First-principles data

Rb3VSe4 in I-42m | PET-OMat-S (machine-learned potential) | formation energy: -0.97 eV/atom
VTe2, sheet, +2% biaxial strain in its plane | DFT (PBEsol) (remark: doubtful) | total magnetic moment per atom: 0.25 Bohr magnetons per atom
ScNbSe4 in P-6m2 | PBE+D3(BJ) | calculated density: 5.641 g cm⁻³ | average nearest-neighbor distance ⟨d_NN⟩: 2.647 Å | unit cell dimension a: 3.462 Å | cell parameter along the c axis: 12.87 Å | ⟨d_NN⟩ (Se site, 3-fold coordination): 2.647 Å
Li2Au3Cl6 in C2/m | DFT (PBE) | average volume per atom: 24.8 Å^3/atom
GeSiN2O in Cc, uniaxial [010] strain of +2% | BLYP | average volume per atom: 13.7 Å^3/atom
CuAlO2 in P4mm | MACE-MPA-0 (machine-learned potential) (remark: without LO-TO splitting) | top zone-centre optical mode: 718 cm⁻¹ [observed: CuAlO2 (delafossite, R-3m): highest zone-centre phonon 767 cm⁻¹ (powder, Raman spectroscopy)]
SnCd2Se2Te in P3m1, at 1.5 GPa | DFT-LDA | average volume per atom: 24.1 Å^3/atom
TaNbSe8 in P422 | PET-OMat-S (machine-learned potential) | stiffness matrix element C44: 28.92 GPa